SevenNet-0 (machine-learned potential) predicts that Ti2SnO6 (C222) has a volume of 21.4 Å³ per atom.
GGA-PBEsol predicts that Fe3CoPt3Ni5 (Pmmm) has a net moment of 1.25 μB per atom.
GGA-PBEsol predicts that ordered Si0.25Ge0.75 (P3m1) (under biaxial strain of +2% in the (0001) plane) has a lattice constant a of 4.026 Å, a lattice constant c of 19.42 Å, a density of 4.494 g/cm³, a mean distance to the nearest neighbour of 2.438 Å, a shortest distance from Ge to its first shell of neighbours of 2.415 Å and a longest distance from Ge to its first shell of neighbours of 2.474 Å.
GW (G₀W₀@PBE) gives ordered W0.5Mo0.5Se2 (P-6m2) (under biaxial strain of +0.75% in the (0001) plane) a calculated band gap of 1.16 eV. In experiments on W0.5Mo0.5Se2 (monolayer, P63/mmc), the optical gap is 1.57 eV (monolayer, 300 K, photoluminescence).